DFT results

r²SCAN gives ZrMn6Ge6 (P6/mmm) (spins parallel) an atomic volume of 14.1 Å³ per atom. Experiment gives ZrMn6Ge6 (P6/mmm) a volume of 14.27 Å³/atom (diffraction).
GGA-PBEsol gives Al1 Ga1 Te2 (P4/nmm, no. 129) (biaxially strained by -0.5% in the (001) plane) (remark: doubtful: the k-mesh, or the interpolation on it, may be too coarse) a density of states N(E) averaged over approximately EF ± 0.2 eV of 0.422 states/eV per atom.
AM05 gives Ag1 Sc1 Se2 (P-3m1, no. 164) (biaxially strained by +2.25% in the (10-10) plane) an atomic volume of 21.7 Å³ per atom.
N12 predicts that Cr1 Cu2 Ga1 O4 (P-3m1, no. 164) (parallel (FM) spin order) (remark: doubtful: the cell isn't fully relaxed) has a net magnetization of 0.38 μ_B/atom.
r²SCAN gives Ga1 In5 P5 Sb1 (Pmm2, no. 25) a CBM effective mass of 0.06 mₑ.
rVV10 predicts that S1 Se3 Sn1 Zr1 (Cm, no. 8) has a calculated energy band gap of 0.00 eV.
r²SCAN predicts that Ru5 W2 (R-3m, no. 166) (biaxially strained by +1.2% in the (0001) plane) has a lattice parameter a of 2.758 Å, a length of lattice vector c of 46.27 Å, a crystallographic density Dx of 14.27 g cm⁻³, an average nearest-neighbor distance of 2.697 Å, a shortest W–neighbor distance in the first coordination shell of 2.709 Å and a longest W bond length in the first coordination shell of 2.758 Å.
r²SCAN-L predicts that Al3 Co1 Ru2 (P4/mmm, no. 123) has a formation energy of -0.64 eV/atom.
r²SCAN predicts that Ag1 Cd1 Cu1 Pb1 Se2 Te2 (P1, no. 1) has a formation energy of -0.30 eV/atom.
OFR2 predicts that Bi3 Sb1 (Im-3m, no. 229) has an atomic volume of 32.2 Å³ per atom.
GGA-PBEsol gives Co1 Mo1 Ru3 Ti3 (P4mm, no. 99) a formation energy of -0.45 eV/atom.
Stillinger-Weber (force field) predicts that Cd4ZnS4Te (Imm2) has an atomic volume of 25.3 Å³ per atom.
GGA-PBEsol gives Ag2 Bi2 Ca1 Li2 (R-3m, no. 166) a formation energy of -0.45 eV/atom.
r²SCAN predicts that Mo4 N4 V1 (I4/m, no. 87) has a crystallographic density Dx of 8.729 g cm⁻³, an average nearest-neighbor distance of 2.096 Å, a lattice parameter a of 6.661 Å, a length of lattice vector c of 4.209 Å and an avg. NN distance at the V site (4 neighbors) of 2.078 Å.
SevenNet-0 (machine-learned potential) predicts that Cd1 Cs1 H3 (Pm-3m, no. 221) has an atomic volume of 16.3 Å³ per atom.
Stillinger-Weber (force field) gives CdHgSSe (P3m1) (-1.6% biaxial strain in the (0001) plane) (remark: without LO-TO splitting) a highest phonon wavenumber at q = 0 (without LO–TO splitting) of 363 1/cm.
r²SCAN predicts that Ba3 Br14 Sr1 Zn3 (P31m, no. 157) has a formation energy of -1.96 eV/atom.
MS2 predicts that In1 Mn1 Ni6 (P4/mmm, no. 123) has a density of states N(E) averaged over approximately EF ± 0.2 eV of 0.480 states/eV per atom, a spin polarisation in the vicinity of the Fermi level of -7.43 % and a maximum site-projected spin moment of 3.469 μ_B.
SCC-DFTB+LJ (tight binding) gives C22H12S2 (P21, no. 4) a hole effective mass (harmonic mean over directions) of 4.790 mₑ.
GGA-PBEsol predicts that Rb3ClBr2 (P-3m1) has a single-crystal elastic constant C13 of 11.80 GPa, a single-crystal elastic constant C33 of 20.52 GPa, a single-crystal elastic constant C44 of 11.61 GPa, a Poisson's ratio from the Hill-averaged bulk and shear moduli of 0.285, a longitudinal wave velocity of the polycrystalline aggregate of 2.741 km s⁻¹ and an isotropic aggregate VS of 1.503 km s⁻¹.
SevenNet-l3i5 (machine-learned potential) gives Ni1 Si2 (Fm-3m, no. 225) a lowest zone-center optical phonon frequency (negative if imaginary) of 262.8 1/cm.
GGA-PBEsol gives Cs4 Cu1 K1 O2 Te1 (P4/mmm, no. 123) a single-crystal elastic constant C33 of 42.67 GPa, a single-crystal elastic constant C44 of 4.71 GPa, a Poisson's ratio from the Hill-averaged bulk and shear moduli of 0.338, a longitudinal wave velocity of the polycrystalline aggregate of 2.699 km s⁻¹, an isotropic aggregate VS of 1.336 km s⁻¹ and a Debye temperature ΘD from the average sound velocity of 136.7 K.
GGA-PBEsol predicts that Cs2SnCl3Br (I4mm) has a CBM effective mass of 0.24 mₑ.
r²SCAN gives Mg1 Se4 V2 (Fd-3m, no. 227) a formation energy of -1.06 eV/atom.
r²SCAN predicts that paramontroseite VO2 (+1% axial strain in the [001] direction) has a net magnetization of 0.33 μ_B/atom.
revTPSS predicts that C1 Cr2 (Pnnm, no. 58) has a density of states N(E) averaged over approximately EF ± 0.2 eV of 0.899 states/eV per atom.
HSE06+D3 gives Al1 Ga3 Se1 Te3 (Cm, no. 8) (biaxially strained by -0.5% in the (001) plane) a lattice parameter a of 6.879 Å, a lattice constant b of 3.976 Å, a length of lattice vector c of 17.15 Å, a crystallographic density Dx of 4.941 g cm⁻³, an average nearest-neighbor distance of 2.535 Å and a shortest Ga–neighbor distance in the first coordination shell of 2.442 Å.
GGA-PBEsol gives Hg1 Pb5 S6 (C2/m, no. 12) an atomic volume of 24.8 Å³ per atom.
PET-OMAD-S (machine-learned potential) gives H5 Na2 Sc1 (P4/mmm, no. 123) (remark: doubtful: the cell is unstable against strain in DFT) a single-crystal elastic constant C11 of 34.53 GPa, a single-crystal elastic constant C12 of 1.52 GPa, a single-crystal elastic constant C13 of 3.83 GPa, a single-crystal elastic constant C33 of 83.15 GPa and a single-crystal elastic constant C44 of -13.46 GPa.
PET-MAD-S 1.6+D3(BJ) (machine-learned potential) predicts that Ca5MgTe5S (Cm) (+1.5% biaxial strain in the (100) plane) has a strain-induced change in total energy of 3.237 meV/atom and a mean in-plane stress (negative in compression) of 1.172 GPa.
HSE gives Ag5Li3 (P4/mmm) (+1% biaxial strain in the (110) plane, other dimensions held) a calculated energy band gap of 0.00 eV.
r²SCAN+D3(BJ) gives TiS2 (P63/mmc) a bulk elastic modulus of 47 GPa. Experimentally, TiS2 (P-3m1) has a bulk modulus of 45.9 GPa.